{"compound": "PbO2 (lead dioxide)", "space_group": "#141", "method": "r2SCAN meta-GGA", "mean atomic volume [Å³/atom]": 16.0, "measured": "PbO2 (P42/mnm): volume 13.87 Å³/atom (diffraction)"}